Simulation summary

NaGaBiI (P6₃mc) by PBE → density of states within about 0.2 eV of the Fermi level 0.627 states/eV per atom
CoFe (Pmm2), (001) biaxial strain, ε = -2% by MEAM (force field) → volume 11.2 Å³ per atom [experimental value: unstrained CoFe (Pm-3m): volume 11.66 Å³/atom (diffraction)]
In₂GaAlO₆ (P6̄m2), +1.5% [0001] uniaxial strain by PBE → volume 11.8 Å³ per atom
SrAg₂ZrSn₂ (R3m), (0001) biaxial strain, ε = +0.8% by MACE-MPA-0 (machine-learned potential) → energy relative to the unstrained cell 1.002 meV/atom, mean in-plane stress, positive in tension 0.765 GPa